First-principles data

K₂MnPdCl₆ (P2₁/c, monoclinic) / r²SCAN+U / largest atomic magnetic moment 4.53 Bohr magnetons / saturation magnetisation μ_0M_s 0.33 T
Co₂FeCl₆ (Pnnm, orthorhombic) / r²SCAN+U+rVV10 / largest atomic magnetic moment 3.60 Bohr magnetons / saturation magnetisation μ_0M_s 0.00 T / magnetic energy difference ΔE = E_other − E_FM (lowest-energy other order) -28 meV per magnetic atom
VI3 (Fddd) / r²SCAN+rVV10 / largest atomic magnetic moment 1.99 Bohr magnetons / saturation magnetisation μ_0M_s 0.17 T; vs measured: VI3 (R-3): saturation moment per atom 0.3 μB (magnetization)
Mn₂Ni₃Pt₃ (R3̄m, rhombohedral) / r²SCAN / largest atomic magnetic moment 3.82 Bohr magnetons / saturation magnetisation μ_0M_s 1.16 T / absolute value of the spin polarization at E_F 20 % / magnetic energy difference ΔE = E_other − E_FM (lowest-energy other order) 118 meV per magnetic atom
VTcCl₆ (P1̄, triclinic) / r²SCAN+U+rVV10 / largest atomic magnetic moment 2.26 Bohr magnetons / saturation magnetisation μ_0M_s 0.00 T
NaCu3CrS4 (P-43m) / r²SCAN / largest atomic magnetic moment 1.85 Bohr magnetons / saturation magnetisation μ_0M_s 0.00 T / magnetic energy difference ΔE = E_other − E_FM (lowest-energy other order) -1 meV per magnetic atom
Sr2Pb2SmCu3O8 (P4/mmm) / r²SCAN (remark: 4f moments left out) / largest atomic magnetic moment 0.50 Bohr magnetons / saturation magnetisation μ_0M_s 0.00 T / magnetic energy difference ΔE = E_other − E_FM (lowest-energy other order) -64 meV per magnetic atom
Zr8Co9Sb8 (F-43m) / r²SCAN / largest atomic magnetic moment 1.60 Bohr magnetons / saturation magnetisation μ_0M_s 0.08 T / absolute value of the spin polarization at E_F 85 % / magnetic energy difference ΔE = E_other − E_FM (lowest-energy other order) 44 meV per magnetic atom